First-principles data

crystal, symmetry, system, method, result, experiment
Ti2HfMoSi4, Pmm2, -, PBE, longest Si bond length in the first coordination shell 3.230 angstrom, -
nickel oxide (NiO), "P42/mmc, #131", -, SevenNet-l3i5 (machine-learned potential), V/N 11 Å^3/atom, NiO (Fm-3m): volume = 9.11 Å³/atom (diffraction)
LiTiSe2, P-3m1, on the lattice of LiTiS2, LDA, density of states N(E) averaged over approximately EF ± 0.2 eV 0.420 states/eV per atom; average band velocity magnitude at EF 4.659 10⁵ m/s, -
Cs2SnBrI5, "I4mm, #107", -, r2SCAN, V/N 45 Å^3/atom, -